Calculated properties

Within Boltzmann equation in r²SCAN+rVV10, Ge1 In1 S3 (P-31m, #162) is found to have a share of the lattice thermal conductivity that is tunnelling between modes at 300 K by the Boltzmann equation in r2SCAN of 3.06 %, a ratio of the best direction's lattice thermal conductivity to the worst's at 300 K by the Boltzmann equation in r2SCAN of 3.75, a lattice thermal conductivity in its worst direction at 300 K by the Boltzmann equation in r2SCAN of 1.91 W/(m K), a mean width of the phonons, as a share of their frequency, at 300 K by the Boltzmann equation in r2SCAN of 2.05 % and a mean lattice thermal conductivity in r2SCAN with dispersion forces at 300 K of 5.4 W/(m K).
zircon-type ScVO4 (I41/amd) was studied in Boltzmann equation in r²SCAN, where its share of the lattice thermal conductivity that is tunnelling between modes at 300 K by the Boltzmann equation in r2SCAN equals 19.33 %, its ratio of the best direction's lattice thermal conductivity to the worst's at 300 K by the Boltzmann equation in r2SCAN equals 1.06, its lattice thermal conductivity in its worst direction at 300 K by the Boltzmann equation in r2SCAN equals 3.77 W/(m K), its mean width of the phonons, as a share of their frequency, at 300 K by the Boltzmann equation in r2SCAN equals 3.92 %, its mean lattice thermal conductivity at 300 K by the Boltzmann equation in r2SCAN equals 3.91 W/(m K) and its mean lattice thermal conductivity in r2SCAN at 300 K in grains of 20 nm equals 3.03 W/(m K).
N6 Ti3 W1 (Cmc21, #36) was studied in Boltzmann equation in r²SCAN, where its share of the lattice thermal conductivity that is tunnelling between modes at 300 K by the Boltzmann equation in r2SCAN equals 12.00 %, its ratio of the best direction's lattice thermal conductivity to the worst's at 300 K by the Boltzmann equation in r2SCAN equals 2.39, its lattice thermal conductivity in its worst direction at 300 K by the Boltzmann equation in r2SCAN equals 2.74 W/(m K), its mean width of the phonons, as a share of their frequency, at 300 K by the Boltzmann equation in r2SCAN equals 2.30 % and its mean lattice thermal conductivity in r2SCAN at 300 K equals 5.08 W/(m K).
Within Boltzmann equation in r²SCAN, Hf6PtC4 (Cmcm) is found to have a share of the lattice thermal conductivity that is tunnelling between modes at 300 K by the Boltzmann equation in r2SCAN of 1.15 % and a mean width of the phonons, as a share of their frequency, at 300 K by the Boltzmann equation in r2SCAN of 0.40 %.
Within Boltzmann equation in r²SCAN+rVV10, ErZnAsO (P4/nmm) is found to have a share of the lattice thermal conductivity that is tunnelling between modes at 300 K by the Boltzmann equation in r2SCAN of 2.35 %, a ratio of the best direction's lattice thermal conductivity to the worst's at 300 K by the Boltzmann equation in r2SCAN of 2.52, a lattice thermal conductivity in its worst direction at 300 K by the Boltzmann equation in r2SCAN of 3.02 W/(m K), a mean width of the phonons, as a share of their frequency, at 300 K by the Boltzmann equation in r2SCAN of 2.26 % and a mean lattice thermal conductivity in r2SCAN with dispersion forces at 300 K of 6.1 W/(m K).
Al1 Ge1 Te3 (P-31m, #162) was studied in Boltzmann equation in r²SCAN+D4, where its share of the lattice thermal conductivity that is tunnelling between modes at 300 K by the Boltzmann equation in r2SCAN equals 3.80 %, its mean lattice thermal conductivity at 300 K by the Boltzmann equation in r2SCAN equals 3.78 W/(m K), its mean width of the phonons, as a share of their frequency, in r2SCAN with dispersion forces at 300 K equals 2.5 %, its lattice thermal conductivity in r2SCAN with dispersion forces at 300 K in the worst direction equals 0.954 W/(m K) and its ratio of the best direction's lattice thermal conductivity to the worst's at 300 K by the Boltzmann equation in r2SCAN equals 5.43.
Within Boltzmann equation in r²SCAN+rVV10, Al4 In1 Sb5 (Imm2, #44) is found to have a share of the lattice thermal conductivity that is tunnelling between modes at 300 K by the Boltzmann equation in r2SCAN of 0.80 %, a ratio of the best direction's lattice thermal conductivity to the worst's at 300 K by the Boltzmann equation in r2SCAN of 1.50, a lattice thermal conductivity in its worst direction at 300 K by the Boltzmann equation in r2SCAN of 15.79 W/(m K), a mean width of the phonons, as a share of their frequency, at 300 K by the Boltzmann equation in r2SCAN of 0.38 % and a mean lattice thermal conductivity at 300 K by the Boltzmann equation in r2SCAN of 19.14 W/(m K).
wurtzite CdSe (P63mc) was studied in Boltzmann equation in r²SCAN+rVV10, where its share of the lattice thermal conductivity that is tunnelling between modes at 300 K by the Boltzmann equation in r2SCAN equals 1.18 %, its ratio of the best direction's lattice thermal conductivity to the worst's at 300 K by the Boltzmann equation in r2SCAN equals 1.09, its lattice thermal conductivity in its worst direction at 300 K by the Boltzmann equation in r2SCAN equals 5.12 W/(m K), its mean width of the phonons, as a share of their frequency, at 300 K by the Boltzmann equation in r2SCAN equals 2.71 %, its mean lattice thermal conductivity at 300 K by the Boltzmann equation in r2SCAN equals 5.28 W/(m K) and its mean lattice thermal conductivity in r2SCAN with dispersion forces at 300 K in grains of 20 nm equals 1.68 W/(m K). Experiment gives it a thermal conductivity of 9 W/(m K) (295 K).
TmGaO3 (P63cm) was studied in Boltzmann equation in r²SCAN, where its share of the lattice thermal conductivity that is tunnelling between modes at 300 K by the Boltzmann equation in r2SCAN equals 3.97 %, its ratio of the best direction's lattice thermal conductivity to the worst's at 300 K by the Boltzmann equation in r2SCAN equals 1.22, its lattice thermal conductivity in its worst direction at 300 K by the Boltzmann equation in r2SCAN equals 14.42 W/(m K), its mean width of the phonons, as a share of their frequency, at 300 K by the Boltzmann equation in r2SCAN equals 1.92 % and its mean lattice thermal conductivity in r2SCAN at 300 K equals 15.5 W/(m K).
Within Boltzmann equation in r²SCAN, Tb2Te3 (terbium(III) telluride) (Fddd, #70) is found to have a share of the lattice thermal conductivity that is tunnelling between modes at 300 K by the Boltzmann equation in r2SCAN of 6.94 %, a ratio of the best direction's lattice thermal conductivity to the worst's at 300 K by the Boltzmann equation in r2SCAN of 1.11, a lattice thermal conductivity in its worst direction at 300 K by the Boltzmann equation in r2SCAN of 2.07 W/(m K), a mean width of the phonons, as a share of their frequency, at 300 K by the Boltzmann equation in r2SCAN of 1.19 % and a mean lattice thermal conductivity in r2SCAN at 300 K of 2.15 W/(m K).
Within Boltzmann equation in r²SCAN, As1 In1 Mg2 N4 (Pmn21, #31) is found to have a share of the lattice thermal conductivity that is tunnelling between modes at 300 K by the Boltzmann equation in r2SCAN of 0.41 %, a ratio of the lattice thermal conductivity in r2SCAN at 300 K in the best direction to that in the worst of 1.32, a lattice thermal conductivity in r2SCAN at 300 K in the worst direction of 30.63 W/(m K), a mean width of the phonons, as a share of their frequency, in r2SCAN at 300 K of 0.5 % and a mean lattice thermal conductivity at 300 K by the Boltzmann equation in r2SCAN of 37.00 W/(m K).
Within Boltzmann equation in r²SCAN, ABW-type CsAlSiO4 is found to have a share of the lattice thermal conductivity that is tunnelling between modes at 300 K by the Boltzmann equation in r2SCAN of 28.88 %, a ratio of the best direction's lattice thermal conductivity to the worst's at 300 K by the Boltzmann equation in r2SCAN of 2.52, a lattice thermal conductivity in its worst direction at 300 K by the Boltzmann equation in r2SCAN of 0.98 W/(m K), a mean width of the phonons, as a share of their frequency, at 300 K by the Boltzmann equation in r2SCAN of 4.83 % and a mean lattice thermal conductivity in r2SCAN at 300 K of 1.93 W/(m K).